Calculated properties

crystal & space group & system & theory & remark & result & experiment \\
\hline
rutile tin(IV) oxide & P4$_2$/mnm, No. 136 & - & rigid-ion Morse (force field) & - & atomic volume 12.0 A^3/atom & volume = 11.92 Å³/atom (diffraction) \\
ordered Hf$_{0.5}$Zr$_{0.25}$Ti$_{0.25}$S$_2$ & P2/m, No. 10 & -3% biaxial strain parallel to (001) & GGA-PBE & doubtful: the gap is so narrow that the bands may be crossed or inverted & computed smallest direct gap 0.155 eV & - \\
Si$_2$GeO$_6$ & C222, No. 21 & +1.2% biaxial strain parallel to (100) & rigid-ion Morse (force field) & - & atomic volume 15.1 A^3/atom & - \\
CoPt$_2$Si$_6$ & Immm, No. 71 & - & GGA-PBEsol & - & atomic volume 14.7 A^3/atom & - \\
rock salt aluminium nitride & - & - & LDA & - & mean high-frequency relative permittivity 4.954; orientationally averaged refractive index in the long-wavelength limit 2.226; n$_e$ − n$_o$ 0.000 & AlN (P63mc): electronic permittivity = 4.6, refractive index = 2.15 (at 413.3 nm) \\
FePdB$_2$ & I$\bar{4}$m2, No. 119 & - & MACE-MPA-0 (machine-learned potential) & - & atomic volume 9.2 A^3/atom & - \\
scandium orthoaluminate & R3, No. 146 & - & SevenNet-0 (machine-learned potential) & - & enthalpy of formation -3.20 eV per atom & - \\
ZrTi$_2$TaVN$_5$ & Imm2, No. 44 & -3% axial strain in the [001] direction & GGA-PBE & - & N(E) within ~0.2 eV of E$_F$ 0.520 states/eV per atom; spin polarisation in the vicinity of the Fermi level 18.92 %; largest single-site spin moment (m$_{max}$) 1.034 Bohr magnetons; strain-induced change in total energy 11.26 meV/atom; uniaxial stress (+ tensile, − compressive) -11.75 GPa & - \\